Simulation summary

We ran PBE+D3(BJ) on WNbS<sub>3</sub>Te (space group P3m1) (biaxially strained by -1.5% in the (0001) plane) and found that its volume is 19 Å3/atom.
When SnGeN2 (space group Ima2) (-2.25% biaxial strain in the (001) plane) is calculated with PBEsol, the calculated band-gap energy is 0.5 eV.
When Sn2GeSi (space group P3m1) (-0.75% biaxial strain in the (0001) plane) is calculated with PET-OMAD-S (machine-learned potential), the minimum optical phonon frequency ω<sub>min</sub> at the Γ point (imaginary modes negative) is 39.55 cm^-1.
We ran PBE+D3 on As<sub>4</sub>O<sub>3</sub>S<sub>3</sub> (space group C2) and found that its formation energy is -0.6 eV/atom.
When Zr<sub>2</sub>SrPbO<sub>6</sub> (space group P4/mmm) is calculated with r2SCAN (remark: doubtful), the harmonic mean of the directional hole effective masses is 1.512 m₀.
We ran PBE on PbSi<sub>2</sub>CGe<sub>2</sub> (space group Cm) and found that its volume is 20 Å3/atom.
When Pb<sub>2</sub>Al<sub>2</sub>La (space group P-3m1) is calculated with SevenNet-l3i5 (machine-learned potential), the volume is 29 Å3/atom.
We ran PBEsol on SnZnNa<sub>2</sub>O<sub>4</sub> (space group P1) and found that its E − E(C2/m ordering) is 14.31 meV per atom.
We ran SevenNet-0 (machine-learned potential) on NbTi<sub>4</sub>N<sub>5</sub> (space group Immm) and found that its incompressibility is 290 GPa.
We ran SevenNet-l3i5 (machine-learned potential) on heptascandium decachloride (space group C2/m) (biaxially strained by -0.5% in the (001) plane) and found that its volume is 26 Å3/atom. In the lab, unstrained Sc7Cl10 (C2/m) shows a volume of 23.71 Å³/atom (diffraction).
When AlSc<sub>3</sub>N<sub>4</sub> (space group Cmmm) is calculated with PET-MAD-S 1.6 (machine-learned potential), the volume is 11 Å3/atom.
We ran PET-OMat-S+D3(BJ) (machine-learned potential) on In4P3As (space group Amm2) (+4.5% shear strain between [100] and [001]) and found that its E(ε) − E(0) is 6.740 meV per atom and its τ is 1.813 GPa.
When AlPtTa<sub>3</sub>Nb<sub>3</sub> (space group R3) is calculated with r2SCAN, the formation energy is -0.3 eV/atom.
When Li2GeS3 (space group Cc) is calculated with SevenNet-0 (machine-learned potential) (remark: without LO-TO splitting), the highest phonon wavenumber at q = 0 (without LO–TO splitting) is 396 cm^-1.
When CSi11 (space group C222) is calculated with PET-OMat-S (machine-learned potential), the formation energy is 0.5 eV/atom.
We ran PBE on GeSi9 (space group I-4m2) (+1.6% uniaxial strain along [100], other dimensions held) and found that its harmonic mean of the directional hole effective masses is 0.204 m₀.